Simulation summary

Ba3V2O8 [R-3m], -1% biaxial strain in the (0001) plane by TM => computed band gap 3.8 eV; vs expt.: unstrained Ba3V2O8 (R-3m): band gap 3.8 eV (powder, diffuse reflectance)
MgCN2 [R-3m] by GW (G0W0 from r2SCAN) => computed min. direct gap 6.878 eV
rhombohedral RbMgN3O6 [R3, #146] by SevenNet-0 (machine-learned potential) => C44 13.64 GPa, ν (Hill average) 0.294, longitudinal wave speed cL in a polycrystal 3.836 km s⁻¹, isotropic aggregate VS 2.072 km s⁻¹, ΘD (elastic) 286.4 K
tetragonal Cs2CdH4 [I4/mmm, #139] by WC => V/N 19 Å^3/atom
zinc blende boron nitride, under uniaxial strain of +3.6% in the [001] direction, other dimensions fixed by non-SCC DFTB (tight binding) => computed band gap 8.4 eV; vs expt.: unstrained BN (zincblende, F-43m): band gap 6.4 eV (300 K)
trigonal Mg2STe [P3m1, #156] by r2SCAN (remark: without LO-TO splitting) => highest phonon wavenumber at q = 0 (without LO–TO splitting) 346 cm^-1
tetragonal Li5AuO2Te [P4/mmm, #123] by PET-OMAD-S (machine-learned potential) (remark: without LO-TO splitting) => highest phonon wavenumber at q = 0 (without LO–TO splitting) 595 cm^-1
orthorhombic GeS [Pnma], +1.6% uniaxial strain along [001] by HSE06 => computed band gap 1.7 eV; vs expt.: unstrained GeS (orthorhombic, Pnma): band gap 1.65 eV (direct)
tetragonal Ba3Ca [P4/mmm, #123] by LDA (remark: doubtful: the average over energy may be far from the value at the Fermi level itself, and can even change the other way) => DOS within ~0.2 eV of EF 1.409 states/eV per atom
BaRu2BP [I4mm] by HSE06 => ΔHf -0.8 eV per atom
monoclinic Pt2GeSi [Cm, #8], same cell size and shape as Sn2GeSi by WC (remark: doubtful) => average Fermi velocity 6.826 10⁵ m/s
trigonal LiZrSe2 [P-3m1, #164], under uniaxial strain of +1.5% in the [0001] direction, other dimensions fixed by TM => DOS within ~0.2 eV of EF 0.397 states/eV per atom, average Fermi velocity 5.255 10⁵ m/s, energy relative to the unstrained structure 1.226 meV atom⁻¹, stress along the uniaxial loading direction (positive for tension) 1.461 GPa
tetragonal KCaSb [P4/nmm, #129] by HSE06+BSE => median energy of optical transitions 3.279 eV
monoclinic SnSi2Ge3N8 [Pm, #6] by r2SCAN => average nearest-neighbor distance around Si (CN = 4) 1.753 Å, average nearest-neighbor distance around Ge (CN = 4) 1.847 Å
tetragonal RbKTe [P4/nmm, #129] by SevenNet-0 (machine-learned potential) => softest optical mode frequency at q = 0 (negative if unstable) 39.55 cm^-1
rhombohedral Ga4AlP2As3 [R3m, #160], +1.5% (0001) biaxial strain by r2SCAN (remark: without LO-TO splitting) => highest phonon wavenumber at q = 0 (without LO–TO splitting) 403 cm^-1